DFT results

Crystal	Space group	Theory	Result	measured
CaSO₄	I4₁/amd	r2SCAN	average volume per atom 12 Å3/atom	CaSO4 (Cmcm): volume 12.71 Å³/atom (diffraction)
LaPtSb	F4̄3m	r2SCAN	theoretical bandgap energy 0.3 eV	-
Y₂Ni₂Sn	Immm	r2SCAN, from the Fermi surface	average plasma frequency 3.59 eV	-
La₂CF	Fd3̄m	r2SCAN	formation energy -1.7 eV atom⁻¹	-